Computed values

Task: estimate the GGA-PBEsol result for KCd4P3 (space group R-3m) (under biaxial strain of +3% in the (0001) plane).
Answer: average volume per atom 24.5 Å³ per atom
In the lab, unstrained KCd4P3 (R-3m) shows a volume of 24.20 Å³/atom (200 K, diffraction).

Task: estimate the GGA-PBEsol result for BaNi2PAs (space group I4mm) (+1% biaxial strain in the (001) plane).
Answer: average volume per atom 18.8 Å³ per atom

Task: estimate the revPBE result for a sheet of Ge2SSe (+2.4% biaxial strain in its plane) (remark: doubtful: it relaxed to a cell whose proportions differ from the given one's by over 8%).
Answer: IP 5.09 eV

Q: What does optB88-vdW give for Au3Na5O4 (space group I4/mmm)?
A: The average volume per atom is 15.8 Å³ per atom.